Simulation summary

With DFT (r2SCAN), we obtain for the rhombohedral Hf2AlN(11-20) surface (space group R-3m) (d_slab = 6.3 Å) a mean NN distance of 2.314 Å, a slab thickness between the outermost nuclei of 4.787 Å and a minimum interatomic distance of 2.091 Å.
Calculations on a neutral Bi vacancy (site 2 of 2) in Sc5SbBi4 (space group Immm) (30-atom cell, from the pure elements) with hybrid DFT (HSE06) (remark: doubtful: it includes the strain energy of another functional's geometry) yield a ΔE_f of 3.1 eV.
With DFT (r2SCAN), we obtain for the (010) surface of CrCo5 (space group Amm2) (3.7 Å film) (remark: doubtful: it includes the strain energy of another functional's geometry) a γ_surf of 2.8 J/m2.
With hybrid DFT (HSE06), we obtain for Pb substituting for V in A15 V3Ir (space group Pm-3n) (1 in 24) a density of electronic states g(E) within roughly 0.4 eV on either side of the Fermi level of 0.444 states/eV per atom.
With HISS, we obtain for the tetragonal EuPdGe3(100) surface (space group I4mm) (d_slab = 6.6 Å) (remark: doubtful: it includes the strain energy of another functional's geometry) a γ_surf of 0.8 J/m2.
With DFT (LDA), we obtain for the tetragonal MgMnP(100) surface (space group P4/nmm) (d_slab = 5.6 Å) a magnetic moment per atom of 0.9 Bohr magnetons per atom.
When SrSi2 (P4332) is measured, the Debye temperature is 380 K (polycrystal, from elastic constants, quoted from Hashimoto et al.). Calculations on trigonal SrSi2 (space group P-3m1) with PET-MAD-S 1.6 (machine-learned potential) yield an elastic stiffness constant C44 of 45.12 GPa, a ν (Hill average) of 0.257, an aggregate compressional wave velocity V_P of 5.235 km s⁻¹, an aggregate shear-wave velocity V_S of 2.995 km s⁻¹ and an elastic-constant Debye temperature T_D of 346.1 K.
With DFT (r2SCAN), we obtain for the point defect V_In[0] in cubic MnCo4In (space group F-43m) (24-site supercell) a density of electronic states g(E) within roughly 0.4 eV on either side of the Fermi level of 0.824 states/eV per atom, a degree of spin polarisation around E_F of -58.80 % and a largest local spin magnetic moment μ_spin of 3.877 μ_B.
With hybrid DFT (HSE06), we obtain for the point defect W_Fe in tetragonal FeIr3 (space group P4/mmm) (1-in-8 replacement) a density of electronic states g(E) within roughly 0.4 eV on either side of the Fermi level of 0.639 states/eV per atom, a degree of spin polarisation around E_F of 3.48 %, a M_tot per cell of 4.499 μ_B and a largest local spin magnetic moment μ_spin of 3.685 μ_B.
Calculations on the tetragonal Ir5Rh4(001) surface (space group I4/mmm) (d_slab = 7.6 Å) with DFT (r2SCAN) yield a density of electronic states g(E) within roughly 0.2 eV on either side of the Fermi level of 1.535 states/eV per atom.
Calculations on the point defect V_S[0] (site 7 of 7) in trigonal Nb2Mo2S7Se (space group P3m1) (36-site supercell) with vdW-DF yield a density of electronic states g(E) within roughly 0.4 eV on either side of the Fermi level of 0.384 states/eV per atom.
Calculations on the point defect V_Bi[0] (9-fold site) in tetragonal Ba2Ca4Bi3F2 (space group I4/mmm) (33-site supercell, all Δμ = 0 relative to the elemental phases) with r2SCAN+SOC (remark: doubtful: it includes the strain energy of another functional's geometry) yield a ΔE_f of 4.1 eV.